* HoFe3B2 in P6/mmm: MACE-MPA-0 (machine-learned potential) (remark: without LO-TO splitting) top zone-centre optical mode 634 cm-1
* MgZnW2O8 in P2: CHGNet 0.3.0 (machine-learned potential) (remark: without LO-TO splitting) top zone-centre optical mode 803 cm-1
* Ca4ZnSn2 in R-3m: PET-OMat-S (machine-learned potential) (remark: without LO-TO splitting) top zone-centre optical mode 170 cm-1
* MnCu4ZnAlGa in P4/mmm: GGA-PBEsol (remark: without LO-TO splitting) top zone-centre optical mode 303 cm-1
* Ga3B2SbN3As3 in P31m: MACE-MPA-0 (machine-learned potential) (remark: without LO-TO splitting) top zone-centre optical mode 560 cm-1
* Nb3Cr3Ge2 in R32: PET-OMat-S (machine-learned potential) (remark: without LO-TO splitting) top zone-centre optical mode 272 cm-1
* Ti2TaV3C4 in P-3m1: MACE-MPA-0 (machine-learned potential) (remark: without LO-TO splitting) top zone-centre optical mode 619 cm-1
* La3Li2Sn2 in Immm: MACE-MPA-0 (machine-learned potential) (remark: without LO-TO splitting) top zone-centre optical mode 378 cm-1
* Cd2La3YO8 in Amm2: MACE-MPA-0 (machine-learned potential) (remark: without LO-TO splitting) top zone-centre optical mode 680 cm-1
* PuGe2 in P6/mmm: GGA-PBEsol (remark: not the ground state; without LO-TO splitting) top zone-centre optical mode 232 cm-1
* BaFeSb2O6 in R3: MACE-MPA-0 (machine-learned potential) (remark: without LO-TO splitting) top zone-centre optical mode 691 cm-1
* Zr2TaC2 in C2/c: PET-OMat-S (machine-learned potential) (remark: without LO-TO splitting) top zone-centre optical mode 636 cm-1
* IrCo4Al5 in P4/mmm: PET-OMat-S (machine-learned potential) (remark: without LO-TO splitting) top zone-centre optical mode 418 cm-1
* C9H5N in P-1: PET-MAD-S 1.6+D3(BJ) (machine-learned potential) (remark: without LO-TO splitting) top zone-centre optical mode 3200 cm-1
* Nb5W4Mo in P4/mmm: SevenNet-l3i5 (machine-learned potential) (remark: without LO-TO splitting) top zone-centre optical mode 210 cm-1
* Y6Al3O2 in I4/mmm: GGA-PBEsol (remark: without LO-TO splitting) top zone-centre optical mode 344 cm-1
* Fe3Co6Ni2Pd4 in P1: EAM (force field) (remark: without LO-TO splitting) top zone-centre optical mode 270 cm-1
* ZnSnCl6 in R-3: PET-MAD-S 1.6 (machine-learned potential) (remark: without LO-TO splitting) top zone-centre optical mode 306 cm-1
* rocksalt InN in Fm-3m: DFT-LDA (remark: without LO-TO splitting) top zone-centre optical mode 287 cm-1 [observed: InN (F-43m): highest zone-centre phonon = 457 cm⁻¹ (film, Raman scattering)]
* AgAl2Se4 in P-42m: HSE (remark: without LO-TO splitting) top zone-centre optical mode 386 cm-1
* Ta7Pt6 in R-3m: EAM (force field) (remark: without LO-TO splitting) top zone-centre optical mode 202 cm-1
* PrPtPdAl in P63mc: PET-OMat-S (machine-learned potential) (remark: without LO-TO splitting) top zone-centre optical mode 277 cm-1
* Mo5Ag3 in C2/m: EAM (force field) (remark: without LO-TO splitting) top zone-centre optical mode 241 cm-1
* SrAg4Ge3 in P4/mmm: MACE-MPA-0 (machine-learned potential) (remark: without LO-TO splitting) top zone-centre optical mode 207 cm-1
* CaGa2GeO6 in R-3: MACE-MPA-0 (machine-learned potential) (remark: without LO-TO splitting) top zone-centre optical mode 598 cm-1
* Ga5Sn3 in P4/mmm: PET-OMAD-S (machine-learned potential) (remark: without LO-TO splitting) top zone-centre optical mode 130 cm-1
* Pb3Sn2HgS6 in C2/m: r²SCAN (remark: without LO-TO splitting) top zone-centre optical mode 259 cm-1
* SrPbNb4O12 in P2/m: SevenNet-l3i5 (machine-learned potential) (remark: without LO-TO splitting) top zone-centre optical mode 833 cm-1
* NaLiGe2Cl6 in R3: r²SCAN (remark: without LO-TO splitting) top zone-centre optical mode 324 cm-1
* TaNb2VN4 in Pmm2, +3% biaxial strain in the (001) plane, other dimensions held: PET-OMAD-S+D3(BJ) (machine-learned potential) (remark: without LO-TO splitting) top zone-centre optical mode 608 cm-1
* Ti4CdC2As in P-6m2: SevenNet-0 (machine-learned potential) (remark: without LO-TO splitting) top zone-centre optical mode 503 cm-1
* In4GaPAs4 in Imm2: GGA-PBEsol (remark: without LO-TO splitting) top zone-centre optical mode 311 cm-1